DFT results

hcp aluminum(10-10) slab [No. 194], 14.8 Å slab; DFT (r2SCAN) (remark: doubtful); density of states within about 0.2 eV of the Fermi level: 0.430 states/eV per atom
MnP-type tungsten phosphide; PET-MAD-S 1.6 (machine-learned potential); volume: 14.5 Å³ per atom; vs experiment: volume = 14.39 Å³/atom (diffraction)